Simulation summary

At the DFT (PBEsol) level, a Ga atom occupying a Sb lattice site (Ga(Sb)) in SrRu4Sb12 (space group Im-3) (1 in 24) shows a density of states within about 0.4 eV of the Fermi level of 0.471 states/eV per atom. At the r2SCAN+rVV10 level, Mg4Pt2GaGe(11-20) surface (space group P-6m2) (10.9 Å film) shows a work function of 4.32 eV. According to DFT (PBEsol), HfZrN2 (space group P-6m2) has a density of states within about 0.4 eV of the Fermi level of 0.255 states/eV per atom. At the HSE06 hybrid DFT level, neutral antisite Ag on the Na sublattice (Ag(Na)) in NaAg2PS4 (space group I-42m) (32-atom cell, from the pure elements) (remark: doubtful: it includes the strain energy of another functional's geometry) shows a formation energy of 2.30 eV. At the r2SCAN-L level, Co4Pt5Zn (space group P4/mmm) shows a formation energy of -0.16 eV per atom. According to BLYP, MgCN2(11-20) surface (space group R-3m) (8.2 Å film) has a calculated smallest direct gap of 3.397 eV. At the r2SCAN meta-GGA level, a Sn atom occupying a Cu lattice site (Sn(Cu)) in SrCuO2 (space group Cmcm) (1 in 8) shows a lattice constant a of 3.610 Å, a lattice constant b of 16.21 Å, a lattice constant c of 3.988 Å, a mean distance from the doped site to its 4 nearest neighbours of 2.114 Å and a change in volume per atom of 2.346 %. At the DFT-LDA level, RuCo2NiAl4 (space group P4/mmm) shows a density of states within about 0.4 eV of the Fermi level of 0.472 states/eV per atom and a largest spin moment on one atom of 0.000 μB. At the DFT (PBEsol) level, a Bi atom occupying a Zr lattice site (Bi(Zr)) (site 1 of 2) in Zr3Ti5N8 (space group R-3m) (11.1% Bi) shows a density of states within about 0.4 eV of the Fermi level of 0.387 states/eV per atom. According to DFT (PBEsol), a thin (100)-oriented layer of CuNiO2 (about 7 Å thick (on the ordered crystal's own axes), with Na for the outermost Cu) has a net magnetic moment of 0.08 μB per atom. According to LDA (VWN), the (10-10) surface of TaNi3 (space group P63/mmc) (8.8 Å film) has a density of states within about 0.2 eV of the Fermi level of 0.485 states/eV per atom. At the r2SCAN meta-GGA level, a neutral Ge vacancy (V(Ge)) (site 5 of 12) in SnGe12Si3 (space group P3m1) (64-atom cell) shows a mean outward shift of the defect site's first shell of neighbours of -0.606 Å and a largest shift of a host atom of 2.275 Å. At the PET-OMat-S (machine-learned potential) level, RhZn2Ga(0001) surface (space group P63/mmc) (7.9 Å film) shows a surface energy of 0.93 J/m². According to HSE06 hybrid DFT, Pt8Cu (space group I4/mmm) has a density of states within about 0.4 eV of the Fermi level of 0.783 states/eV per atom. According to TASK, a Hg atom occupying an In lattice site (Hg(In)) in Ba2In2O5 (space group P4/mmm) (1 in 8) (remark: doubtful) has a calculated widest gap near the Fermi level of 0.429 eV. Measurements on Ba2In2O5 (Ima2) find an optical gap of 2.94 eV (at an unstated temperature, by diffuse reflectance spectroscopy, on a polycrystal). At the r2SCAN meta-GGA level, S substituting for Cl in CsICl6 (space group R-3m) (1 in 24) shows a net spin moment of the cell of 1 μB and a largest spin moment on one atom of 0.717 μB.